DFT results

ordered GaAs0.8Sb0.2 (space group Cm), +1.5% [010] uniaxial strain / DFT (PBEsol) / volume 23.9 Å³/atom
Cu2GaAlO4 (space group P2/m) / GW (G0W0@PBE) / calculated band gap 2.61 eV [expt.: CuAl0.5Ga0.5O2 (alloy, R-3m): band gap = 2.84 eV (optical absorption)]